Simulation summary

Pb2MgSbBi in Cmc2_1 | MACE-MPA-0 (machine-learned potential) | volume per atom 32.8 Å^3/atom
AuPd2CuSn2 in P3m1 | HSE | volume per atom 17.0 Å^3/atom
body-centered cubic Nb | PET-MAD-S 1.6 (machine-learned potential) | volume per atom 18.2 Å^3/atom [experiment: volume = 18.07 Å³/atom (diffraction)]
Rh7Ir in Fm-3m | mBEEF | volume per atom 13.5 Å^3/atom